{"formula": "MgPbS2", "sg": "P-4m2, no. 115", "xc": "WC", "V/N [Å³ per atom]": 29}
{"formula": "HfNb", "sg": "P21/m, no. 11", "case": "on the lattice of TaNb", "xc": "DFT-PBEsol", "average nearest-neighbor distance [Å]": 2.784, "mean distance d_avg of the 14 nearest atoms from the Hf site [Å]": 3.032}
{"formula": "In2GaAlP4", "sg": "R3m, no. 160", "xc": "DFT (r2SCAN)", "remark": "doubtful: it includes the strain energy of another functional's geometry", "ΔE_f [eV atom⁻¹]": -0.5}
{"formula": "WMoN2", "sg": "Pmma, no. 51", "xc": "DFT (LDA)", "remark": "doubtful: the cells may differ in a second way, such as a distortion that only some of them made, so their differences needn't come from the stated change", "ρ_calc [g/cm^3]": 13.10, "average nearest-neighbor distance [Å]": 2.152}
{"formula": "Rb2PbO3", "sg": "Cmc21", "case": "on the lattice of Cs2PbO3", "xc": "DFT-PBE", "average nearest-neighbor distance [Å]": 2.427, "mean distance d_avg of the 6 nearest atoms from the Rb site [Å]": 3.146}
{"formula": "GaAlNP", "sg": "Pmm2, no. 25", "xc": "DFT-PBE", "remark": "doubtful", "N(E) within ~0.2 eV of E_F [states/eV per atom]": 0.037}
{"formula": "Zr3Si3N8", "sg": "Pm, no. 6", "xc": "HSE06@PBE", "computed band-gap energy [eV]": 3.3}
{"formula": "germanium carbide (GeC)", "sg": "Pm, no. 6", "case": "+2% uniaxial strain along [100], other dimensions held", "xc": "DFT (r2SCAN)", "average nearest-neighbor distance [Å]": 1.803, "shortest C–neighbor distance in the first coordination shell [Å]": 1.497, "d_max from C to its first coordination shell [Å]": 1.994}
{"formula": "antiperovskite Cr3GaN", "case": "-3.6% biaxial strain in the (001) plane, other dimensions held", "xc": "DFT-PBE", "average nearest-neighbor distance [Å]": 2.008, "shortest Ga–neighbor distance in the first coordination shell [Å]": 2.605, "d_max from Ga to its first coordination shell [Å]": 2.654}
{"formula": "SnGeSi2O8", "sg": "P1, no. 1", "case": "+1.5% uniaxial strain along [001]", "xc": "HSE06@PBE", "computed direct gap E_g,dir [eV]": 5.351}
{"formula": "Zn5S2Se2Te", "sg": "I-4m2", "xc": "DFT (LDA)", "lowest zone-center optical phonon frequency (negative if imaginary) [cm⁻¹]": 51.39}
{"formula": "α-cesium tin tribromide", "xc": "DFT (r2SCAN)", "computed band-gap energy [eV]": 0.7}
{"formula": "2H-tungsten diselenide", "sg": "P63/mmc, no. 194", "case": "+1.2% biaxial strain in the (0001) plane", "xc": "PET-OMat-S+D3(BJ) (machine-learned potential)", "ΔE vs. the undeformed cell [meV atom⁻¹]": 3.859, "half-trace of the in-plane stress tensor (compression negative) [GPa]": 2.546}
{"formula": "PdMoTe4", "sg": "P-3m1, no. 164", "case": "at 1.5 GPa", "xc": "rev-vdW-DF2", "volumetric change [%]": -2.816}
{"formula": "LaIr3Si2", "sg": "P6/mmm, no. 191", "xc": "DFT-PBE", "N(E) within ~0.2 eV of E_F [states/eV per atom]": 0.253}
{"formula": "Fe3Co2Ni", "sg": "Cmmm, no. 65", "xc": "MACE-MPA-0 (machine-learned potential)", "remark": "without LO-TO splitting", "ω_max(Γ) [cm⁻¹]": 249}
{"formula": "zirconium ditelluride (ZrTe2)", "sg": "P-3m1, no. 164", "xc": "optB88-vdW", "lowest zone-center optical phonon frequency (negative if imaginary) [cm⁻¹]": 98.90}
{"formula": "SiSn", "sg": "Pm-3m", "xc": "DFT-PBE", "N(E) within ~0.2 eV of E_F [states/eV per atom]": 0.558, "mean Fermi speed [10⁵ m/s]": 13.55, "total energy with respect to the R-3m structure [meV atom⁻¹]": 253.1}
{"formula": "hcp lithium metal", "sg": "P63/mmc, no. 194", "case": "+3.6% biaxial strain in the (11-20) plane, other dimensions held", "xc": "AM05", "N(E) within ~0.2 eV of E_F [states/eV per atom]": 0.503, "mean Fermi speed [10⁵ m/s]": 7.908}
{"formula": "Zn5Se2Te3", "sg": "I-4m2, no. 119", "case": "+3% uniaxial strain along [001], other dimensions held", "xc": "DFT-PBE", "computed direct gap E_g,dir [eV]": 0.737}
{"formula": "simple cubic bismuth", "case": "at 0.5 GPa", "xc": "RPBE", "K_0 [GPa]": 45, "expt.": "Bi (I, R-3m) at ambient pressure: bulk modulus = 31.5 GPa"}
{"formula": "In4TeSe2S", "sg": "P3m1", "case": "-2.4% uniaxial strain along [1-100]", "xc": "PBE+D3(BJ)", "mean lateral strain ε_lat [%]": 0.659}
{"formula": "VW4Ge3Si7", "sg": "Cm", "xc": "DFT-PBEsol", "ρ_calc [g/cm^3]": 9.722, "average nearest-neighbor distance [Å]": 2.576, "a-axis length [Å]": 19.86, "lattice parameter b [Å]": 4.553, "unit cell dimension c [Å]": 4.564, "interaxial angle β in the conventional cell [degrees]": 96.45}
{"formula": "CoIrCl6", "case": "isolated sheet, +1.5% biaxial strain in its plane", "xc": "HSE03", "E_vac − E_CBM [eV]": 5.2}
{"formula": "nickel titanium (TiNi)", "sg": "P4/nmm, no. 129", "case": "+2% biaxial strain in the (001) plane", "xc": "PET-OMAD-S (machine-learned potential)", "V/N [Å³ per atom]": 13, "expt.": "unstrained TiNi (P21/m): volume = 13.68 Å³/atom (diffraction)"}
{"formula": "rutile HfO2", "sg": "P42/mnm", "xc": "CHGNet 0.3.0 (machine-learned potential)", "V/N [Å³ per atom]": 13, "expt.": "HfO2 (P21/c): volume = 11.53 Å³/atom (diffraction)"}
{"formula": "YSc2InN4", "sg": "P2/m, no. 10", "case": "+0.5% uniaxial strain along [001]", "xc": "DFT-PBE", "CBM effective mass [mₑ]": 0.29}
{"formula": "TiNbMo2", "sg": "Imm2, no. 44", "case": "-1.6% uniaxial strain along [100]", "xc": "DFT-PBE", "computed band-gap energy [eV]": 0.0}
{"formula": "Ti4Cr2CN", "sg": "P-3m1", "xc": "DFT (r2SCAN)", "N(E) within ~0.2 eV of E_F [states/eV per atom]": 0.484, "spin polarization P close to the Fermi level [%]": 8.56, "largest local spin magnetic moment μ_spin [μ_B]": 2.700}
{"formula": "Mn6Rh7Ga16", "sg": "Fm-3m, no. 225", "xc": "DFT-PBE", "ΔE_f [eV atom⁻¹]": -0.3}
{"formula": "ScAlN2", "sg": "Pna21, no. 33", "xc": "DFT (r2SCAN)", "remark": "doubtful: it includes the strain energy of another functional's geometry", "ΔE_f [eV atom⁻¹]": -1.8}
{"formula": "Mg5S3Se2", "sg": "R3m, no. 160", "xc": "DFT-PBEsol", "computed direct gap E_g,dir [eV]": 2.597}